Simulation summary

According to r²SCAN+rVV10, SrSn₂P₂ (strontium tin phosphide) in R3̄m has an enthalpy of formation of -0.62 eV/atom.

At the r²SCAN+rVV10 level, γ′-Fe₃NiN shows a maximum local magnetic moment of 2.56 Bohr magnetons, a volume magnetization μ0M of 1.95 T, a magnitude of the spin polarization at the Fermi level of 71 % and an E(lowest non-FM order) − E(FM) of 104 meV per magnetic atom. Measurements on it find a saturation moment per atom of 1.43 μB (powder).

At the r2SCAN level, Ca₂MgGe₂ (calcium magnesium germanide) in C2/m shows a G of 37 GPa and a Young's modulus of 90 GPa.

At the r2SCAN level, Zr₈O₂N₃ in R3̄m shows a G of 59 GPa and a Young's modulus of 159 GPa.

At the r2SCAN level, the (001) surface of Cu2GeSe2S in Cc shows a γ_surf of 0.38 J/m^2.

At the rev-vdW-DF2 level, PtGa₈Ge₃Br₃₂ in C2/m shows an enthalpy of formation of -0.69 eV/atom.

At the the study of adsorption in HSE06+D4 (starting from r²SCAN's structures) level, the (010) facet of BaCaTi₂O₆ (barium calcium titanium oxide) in Amm2 shows a ΔE_ads of H (HSE06-D4) of 0.54 eV.

According to r2SCAN, the (01-11) surface of CoNi8 in P-3m1 has a work function Φ of 4.70 eV.